palladium (Pd) (#225), at 5 GPa / DFT-PBEsol / average DOS within approximately ±0.2 eV of the Fermi level 2.081 states/eV per atom / mean Fermi speed 3.054 10⁵ m/s / orientationally averaged unscreened plasma frequency 7.646 eV / direction-averaged ρλ 3.978 10⁻¹⁶ Ω m²; vs measured: Pd (Fm-3m) at ambient pressure: plasma energy 5.46 eV (Drude fit by eye to infrared optical constants)